- LiAu6Cd in P4/mmm: PBEsol atomic volume 17 Å³ per atom
- Hf2S in P63/mmc, +1.5% biaxial strain in the (11-20) plane: LDA atomic volume 19 Å³ per atom
- ScInGa2O6 in R3, -2% uniaxial strain along [1-100]: PBEsol atomic volume 11 Å³ per atom
- realgar (AsS): r2SCAN+D3(BJ) atomic volume 25 Å³ per atom; vs measured: volume 24.90 Å³/atom (296 K, diffraction)
- Sc2InN3 in I4/mmm: SevenNet-l3i5 (machine-learned potential) atomic volume 12 Å³ per atom
- Ag4Cu3In3 in Amm2, at 10 gigapascals: rev-vdW-DF2 atomic volume 16 Å³ per atom
- In3V3As8 in Pm: PBE atomic volume 25 Å³ per atom
- PrMn4C4 in P42/n: PBE atomic volume 10 Å³ per atom
- TaReMo2P4 in Pmm2, biaxially strained by +1% in the (001) plane: PBE atomic volume 15 Å³ per atom
- Cu6S5Te in P3m1: PBE atomic volume 19 Å³ per atom
- HfSnO4 in R-3m: RPBE+U atomic volume 11 Å³ per atom
- Cs5Cl3Br2 in Cmmm, -1% uniaxial strain parallel to [010]: PBEsol atomic volume 35 Å³ per atom
- MnFe2Pd4Co5 in Pmm2: PBEsol atomic volume 12 Å³ per atom
- In4NP2Sb in P-4m2: PBE atomic volume 26 Å³ per atom
- SiSn in R-3m: GFN1-xTB (tight binding) atomic volume 26 Å³ per atom
- MgZn7O8 in P3m1: PBEsol atomic volume 12 Å³ per atom
- Sr2TiPbO6 in P4/mmm: PBE atomic volume 14 Å³ per atom
- antifluorite Rb2S in Fm-3m, biaxially strained by -1% in the (001) plane: MACE-MPA-0 (machine-learned potential) atomic volume 39 Å³ per atom; vs measured: unstrained Rb2S (Fm-3m): volume 37.31 Å³/atom (diffraction)
- SnSi2CGe2 in Imm2: PBEsol atomic volume 19 Å³ per atom
- LiScF4 in R-3m, at 5 gigapascals: PBEsol atomic volume 10 Å³ per atom
- La2MnAlO6 in P4/mmm, at 5 GPa: SevenNet-0 (machine-learned potential) atomic volume 11 Å³ per atom
- SmCr2Mn5C2 in Cmmm: PBE atomic volume 11 Å³ per atom
- Ta3N5 in Imm2, -1.5% biaxial strain in the (001) plane: LDA atomic volume 11 Å³ per atom; vs measured: unstrained Ta3N5 (Cmcm): volume 12.82 Å³/atom (diffraction)
- MnFe2 in Cmme, biaxially strained by +0.8% in the (100) plane: MEAM (force field) atomic volume 12 Å³ per atom
- KLaSn2O6 in P4/mmm, biaxially strained by +1.5% in the (110) plane: BLYP+D3(BJ) atomic volume 14 Å³ per atom
- W7Ta in C2/m: r2SCAN atomic volume 16 Å³ per atom
- B1 GeC: GFN1-xTB (tight binding) atomic volume 11 Å³ per atom
- Ni2CoPtAl4 in P4/mmm: MACE-MPA-0 (machine-learned potential) atomic volume 13 Å³ per atom
- hexagonal LaBr3: LDA atomic volume 29 Å³ per atom; vs measured: volume 30.98 Å³/atom (diffraction)
- Pt5Ni3Ge2Si6 in Pm, +2.4% uniaxial strain parallel to [100]: PET-OMat-S (machine-learned potential) atomic volume 15 Å³ per atom
- PbGeO2 in Cm, at 1 gigapascals: rev-vdW-DF2 atomic volume 17 Å³ per atom
- wurtzite-derived orthorhombic ZnSnN2 in Pna2_1: PBE atomic volume 14 Å³ per atom